| crystal | symmetry | system | functional | result | experiment |
|---|---|---|---|---|---|
| SbTe | No. 164 | - | rev-vdW-DF2 | enthalpy of formation 0.14 eV atom⁻¹ | - |
| RhSbTe | P213 | - | r2SCAN | bulk elastic modulus 113 GPa | - |
| AuTa$_{5}$ | No. 123 | - | r2SCAN | theoretical VBM–CBM gap 0.00 eV | - |
| O$_{3}$W | No. 114 | spin-paired calculation | r2SCAN | mean atomic volume 13.4 Å^3/atom | O3W (P21/c): volume 13.24 Å³/atom (diffraction) |
| FMoO$_{2}$ | No. 74 | - | r2SCAN | density 4.27 g/cm³; energy relative to the most stable decomposition products -33 meV atom⁻¹; cohesive energy per atom 5.41 eV atom⁻¹; Fermi-level density of states 0.28 per eV per atom | - |
| ZnInGaAs2S | Cm | - | HSE06 | theoretical E$_{g}$^dir 1.26 eV | - |
| CsGaHf$_{2}$O$_{6}$ | No. 71 | - | r2SCANh | magnetization M 0.00 μB/atom | - |
| N$_{8}$Nb$_{3}$TiY$_{2}$ (110) surface | No. 8 | - | r2SCAN | E$_{surf}$ 1.54 J/m2 | - |
| Cu$_{2}$O$_{3}$Pd$_{2}$ | No. 141 | temperature: 300 | Boltzmann equation in PET-MAD, on a structure that the potential relaxed and DFT didn't | wave-like tunneling fraction of κ$_{L}$ at 300 K from the Boltzmann transport equation with a machine learning potential 2.67 %; τ$_{4ph}$⁻¹/τ$_{tot}$⁻¹ for heat-carrying phonons at T = 300 K (machine-learned potential, Boltzmann equation) 13.8 %; Λ at κ$_{cum}$/κ$_{L}$ = 0.5 (MLP-based phonon BTE, 300 K) 40.1 nm; aa component of the lattice thermal conductivity tensor at 300 K (phonon Boltzmann equation, ML interatomic potential) 14.69 W m⁻¹ K⁻¹; κ$_{L}$ along b at 300 K (BTE, MLIP) 14.69 W m⁻¹ K⁻¹; κ$_{L}$,c(300 K) from MLIP + phonon BTE 10.86 W m⁻¹ K⁻¹ | - |
| KS$_{3}$U | No. 62 | - | HSEsol | site magnetic moment (max.) 1.15 μB; magnetisation μ$_{0M}$ 0.00 T; lowest energy among non-FM spin configurations, referenced to FM -14 meV per magnetic atom | - |
| Bi$_{5}$La$_{3}$Ti | No. 193 | - | r2SCAN | theoretical VBM–CBM gap 0.00 eV | - |
| BaSrO2 | R-3m | wavelength: 248, thickness: 2000, diameter: 80, bias: 5, gap: HSE06, bands: semilocal | HSE06, with r2SCAN's spin-orbit correction | theoretical photodiode E$_{g}$ 3.96 eV | - |
| Tm2O3 | C2/m | - | r2SCAN | mean atomic volume 12.9 Å^3/atom | Tm2O3 (Ia-3): volume 14.43 Å³/atom (diffraction) |
| AsGa | - | - | perturbation theory (r2SCAN) | electronic contribution to the dielectric constant as entered in AMSET 11.6 | - |
| Ga$_{3}$InO$_{6}$ | No. 148 | temperature: 300, bands: hse06, carriers: electrons, doping: 19 | perturbation theory (r2SCAN) | electronic contribution to the dielectric constant as entered in AMSET 4.2 | - |
| LaNb$_{3}$O$_{8}$ | No. 51 | wavelength: 633, thickness: 10 | r2SCAN, for the best-conducting or the mean polarisation | lowest plasmon energy (best-conducting or mean polarization) 1.87 eV | - |
| BaHf$_{2}$K$_{3}$O$_{12}$W$_{2}$ | No. 115 | - | r2SCAN | charge-current spin polarization P$_{j}$ (majority spin positive) 0.00 %; smallest principal value of the plasma frequency tensor 2.66 eV; ħω_p (largest principal component) 2.69 eV; ρλ 30.6 10⁻¹⁶ Ω m²; best-axis ρλ product 30.3 10⁻¹⁶ Ω m²; worst-axis ρλ product 30.8 10⁻¹⁶ Ω m² | - |
| AgLi$_{5}$Ta$_{2}$Te$_{8}$ | No. 119 | temperature: 300 | HSE06 | lattice contribution to the thermal conductivity at 300 K, maximum over all directions (Boltzmann transport, HSE06) 1.17 W m⁻¹ K⁻¹; average lattice thermal conductivity without isotope scattering at 300 K from the Boltzmann transport equation using HSE06 1.08 W m⁻¹ K⁻¹; four-phonon contribution to the total scattering rate of heat-carrying phonons at 300 K (HSE06) 36 %; phonon mean free path at 50% cumulative lattice thermal conductivity at 300 K (BTE, HSE06) 49.9 nm; lattice thermal conductivity κ$_{a}$ at 300 K (Boltzmann transport, HSE06 hybrid functional) 1.03 W m⁻¹ K⁻¹; HSE06-BTE κ$_{l}$ ∥ b at 300 K 1.03 W m⁻¹ K⁻¹ | - |
| AlSb (100) surface | No. 205 | - | r2SCAN+rVV10 | E$_{surf}$ 0.63 J/m2 | - |
| MoTi$_{2}$V$_{2}$W$_{2}$Zn | No. 99 | - | LDA | mean atomic volume 14.4 Å^3/atom | - |
| GaSiAsSe | R3m | - | HSE06 with spin-orbit coupling where it matters, at 300 K | m*$_{DOS}$,h (HSE06) 0.58 m0 | - |
| GaGeO$_{2}$Sc$_{2}$ | No. 123 | - | PBEsol | enthalpy of formation -2.13 eV atom⁻¹ | - |
| USi3 | Pm-3m | (221) surface | r2SCAN | E$_{surf}$ 1.43 J/m2 | - |
| Zr4N5 | C2/m | gap: HSE06, wavelength: 270, period: 109, width: 33, height: 163 | Meep, on PBEsol | ER of the wire-grid polarizer (WGP) at 270 nm 36.3 dB; optical transmission through the wire-grid polarizer (WGP) at 270 nm 42 % | - |